DFT results

DFT-PBE run on trigonal Ga2InSbAs2 (P3m1, No. 156) finished: ρ = 5.242 g cm⁻³, mean nearest-neighbor separation = 2.542 Å, unit-cell edge length a = 4.282 Å, c-axis lattice parameter = 10.49 Å, average distance from the Sb site to its 4 nearest neighbors = 2.702 Å
DFT-PBE run on monoclinic Cu5Ni3 (P2/m, No. 10), +1.5% biaxial strain parallel to (010), zero out-of-plane strain finished: mean nearest-neighbor separation = 2.529 Å, shortest Ni–neighbor distance in the first coordination shell = 2.529 Å, longest Ni–neighbour distance in the first coordination sphere = 2.595 Å
DFT-PBE run on wurtzite InP (P63mc) finished: polycrystalline shear modulus in the Voigt-Reuss-Hill approximation = 30.93 GPa, Young's modulus E in the Hill approximation = 79.08 GPa, elastic tensor component C11 = 104.5 GPa, elastic tensor component C12 = 42.32 GPa, elastic tensor component C13 = 30.61 GPa; vs lab value: InP (F-43m): shear modulus 33 GPa; InP (zincblende, F-43m): Young's modulus 93.8 GPa (isotropic polycrystal average)
DFT-PBEsol run on rhombohedral magnesium germanium nitride (MgGeN2) (R3m, No. 160), +1.5% biaxial strain parallel to (0001), zero out-of-plane strain finished: mean nearest-neighbor separation = 1.890 Å, shortest Mg–neighbor distance in the first coordination shell = 2.012 Å, longest Mg–neighbour distance in the first coordination sphere = 2.157 Å
DFT-PBEsol run on trigonal Zr3Sr2BaO9 (P-3m1, No. 164) finished: electron band mass = 0.48 m_0
DFT-PBEsol run on trigonal Co7Rh3 (P3m1, No. 156) finished: cell volume per atom = 12 Å3/atom
SevenNet-0 (machine-learned potential) run on WGe2 (P6222) finished: formation enthalpy = 0.0 eV per atom
DFT-r2SCAN run on rock-salt barium sulfide (Fm-3m, No. 225) finished: VRH Poisson's ratio = 0.252, aggregate compressional wave velocity VP = 4.354 km/s, aggregate shear-wave velocity VS = 2.507 km/s, Debye temperature derived from elastic moduli = 256.9 K
r2SCAN+D3(BJ)-ATM run on tetragonal SnHf2SiO8 (I-4m2, No. 119) finished: static εr = 38
DFT (LDA) run on hexagonal MoWO4 (P-6m2, No. 187), under biaxial strain of -1% in the (0001) plane finished: harmonic mean of the directional hole effective masses = 0.481 m_0, strain energy Es = 5.406 meV per atom, mean in-plane normal stress in the tension-positive convention = -7.735 GPa
DFT (LDA) run on cubic tellurium (Te) (Pm-3m, No. 221), under biaxial strain of +1% in the (001) plane finished: ρ = 6.751 g cm⁻³, mean nearest-neighbor separation = 3.121 Å, shortest Te–neighbor distance in the first coordination shell = 3.121 Å, longest Te–neighbour distance in the first coordination sphere = 3.171 Å, strain perpendicular to the (001) plane = -0.617 %; vs lab value: unstrained Te (hexagonal-rhombohedral, P3121): density 6.24 g/cm³ (293 K)
DFT (LDA) run on rhombohedral AlScN2 (R-3m, No. 166) finished: lowest optical phonon frequency at Γ (imaginary shown as negative) = 223.7 cm⁻¹
GW (G0W0@PBE) run on 3C-silicon carbide (F-43m, No. 216), +3% uniaxial strain parallel to [110] finished: calculated band gap = 1.9 eV; vs lab value: unstrained SiC (3C, F-43m): band gap 2.39 eV
HSEsol run on orthorhombic lithium tantalate (LiTaO3) (Pnma, No. 62) finished: calculated band gap = 3.9 eV; vs lab value: LiTaO3 (R3c): band gap 4.7 eV
PBE+D3(BJ) run on rhombohedral Sb2Se2Te (R-3m, No. 166) finished: cell volume per atom = 28 Å3/atom; vs lab value: Sb2Se2Te (R3m): volume 28.79 Å³/atom (diffraction)
MACE-MPA-0 (machine-learned potential) run on B2 ZrCu finished: cell volume per atom = 18 Å3/atom
HSEsol run on rhombohedral ScGaO3 (R3c, No. 161) finished: calculated band gap = 5.6 eV
MACE-MPA-0 (machine-learned potential) run on orthorhombic CuInO (Aem2, No. 39), -0.5% uniaxial strain parallel to [100] finished: cell volume per atom = 17 Å3/atom
DFT-r2SCAN run on trigonal GeSi2 (P-3m1, No. 164), under biaxial strain of -1.2% in the (0001) plane finished: strain energy Es = 4.180 meV per atom, mean in-plane normal stress in the tension-positive convention = -2.712 GPa
GFN1-xTB (tight binding) run on tetragonal SnSi2 (I-4m2, No. 119), under biaxial strain of +0.8% in the (110) plane finished: cell volume per atom = 25 Å3/atom
GFN1-xTB (tight binding) run on CuPt-ordered AlGaAs2, +1.5% uniaxial strain parallel to [1-100] (remark: without LO-TO splitting) finished: ω_max(Γ) = 321 cm⁻¹
PBE+D3(BJ) run on orthorhombic boron thiophosphate (BPS4) (I222, No. 23) finished: cell volume per atom = 21 Å3/atom; vs lab value: volume 22.15 Å³/atom (diffraction)
SevenNet-0 (machine-learned potential) run on monoclinic TiZrSe3Te (P2_1/m, No. 11) (remark: doubtful: it includes the strain energy of another functional's geometry) finished: formation enthalpy = -1.1 eV per atom
DFT-r2SCAN run on hexagonal AlTi6SiC4 (P-6m2, No. 187) (remark: doubtful: the average over energy may be far from the value at the Fermi level itself, and can even change the other way) finished: DOS near EF (about ±0.4 eV) = 0.297 states/eV per atom